Simulation summary

Sc2Pt (Pnma) was studied in r2SCAN, where its platinum electric field gradient (V_zz) equals 15.8 ×10²¹ V/m² and its quadrupole asymmetry parameter for platinum equals 0.61.

N-type conduction in AlCa3N3 (No. 14) was studied in HSE06 with spin–orbit coupling, where its largest ratio of power factor to scattering time at 600 K with a thermopower of at least 100 μV/K in magnitude equals 8.7 ×10¹⁰ W/(m K² s) and its largest ratio of power factor to scattering time at 900 K with a thermopower of at least 100 μV/K in magnitude equals 22 ×10¹⁰ W/(m K² s).

BaGdAuTe3 (Cmcm) was studied in r2SCAN+rVV10, where its gold electric field gradient (V_zz) equals -4.84 ×10²¹ V/m², its quadrupole asymmetry parameter for gold equals 0.95, its Au NQCC (absolute value) equals 64.0 MHz and its highest NQR transition frequency for Au equals 36.5 MHz.

Within HSE06 with spin–orbit coupling, electrons in sulvanite Cu3VS4 (P-43m) is found to have a S at carrier concentration 1e+18 cm⁻³ and T = 600 K of -766 uV/K, a S at carrier concentration 1e+19 cm⁻³ and T = 600 K of -568 uV/K, a S at carrier concentration 1e+20 cm⁻³ and T = 600 K of -371 uV/K and a S at carrier concentration 1e+21 cm⁻³ and T = 600 K of -183 uV/K.

VSrSi2O6 (No. 15) was studied in r2SCAN with spin–orbit coupling, where its orbital moment μ_L of V for spins parallel to [−0.31 0 1] equals -0.026 μB and its orbital moment μ_L of V for spins parallel to [0.73 0 1] equals -0.025 μB.

IrRhLa2As2O2 (No. 115) was studied in r2SCAN, where its iridium electric field gradient (V_zz) equals 2.20 ×10²¹ V/m², its quadrupole asymmetry parameter for iridium equals 0.00, its Ir NQCC (absolute value) equals 43.5 MHz and its highest NQR transition frequency for Ir equals 21.7 MHz.

The Hf_Al–Hf_Al complex in rhombohedral perovskite LAO was studied in r2SCAN (remark: the host may rearrange around Hf_Al–Hf_Al(0)), where its metastable (+/0) thermodynamic transition level above the valence band edge equals 3.82 eV.

Within DD-RSH-CAM, Ti_Al in wurtzite aluminum arsenide (No. 186) is found to have a (+/0) thermodynamic transition level above the valence band edge of 0.39 eV, a (+/0) thermodynamic transition level below the conduction band edge of 2.14 eV, a (0/-) thermodynamic transition level above the valence band edge of 1.60 eV and a (0/-) thermodynamic transition level below the conduction band edge of 0.94 eV.

Within HSE06+D3, Ti2LiO4 spinel is found to have a formation energy from the elements of -3.0 eV per atom.

Within HSE06 with spin–orbit coupling, hole transport in half-Heusler SnCoTa is found to have a S at carrier concentration 1e+18 cm⁻³ and T = 300 K of 664 uV/K, a S at carrier concentration 1e+19 cm⁻³ and T = 300 K of 469 uV/K, a S at carrier concentration 1e+20 cm⁻³ and T = 300 K of 293 uV/K and a S at carrier concentration 1e+21 cm⁻³ and T = 300 K of 155 uV/K.

Sr6NiCu (P-31c) was studied in r2SCAN, where its Cu NQCC (absolute value) equals 3.76 MHz and its highest NQR transition frequency for Cu equals 1.88 MHz.

chromium diantimonide (CrSb2) (No. 2) was studied in r2SCAN, where its DOS at E_F with SOC equals 0.17 per eV per atom.

an InGaO3 (0001)/Bi2O2Se (112) heterostructure was studied in r2SCAN+rVV10 with HSE06 band edges (remark: this method missed its lab check), where its band offset CBM(film) − CBM(substrate) equals 0.48 eV.

FeCrNb2 (No. 123) was studied in r2SCAN, where its mean spins by Hirshfeld partitioning (Cr) equals 0.47 μB and its mean spins by Hirshfeld partitioning (Fe) equals 1.72 μB.

ZrIrSn (P-62c) was studied in MS2, where its lattice parameter a equals 7.320 angstrom and its c equals 7.321 angstrom. In experiments on it, a = 7.321, c = 7.322 Å (single crystal, single-crystal X-ray diffraction).

Within r2SCAN+rVV10, a film of Sr2Si (100) on ZnSiO3 (100) is found to have an interfacial dipole energy of -0.81 eV.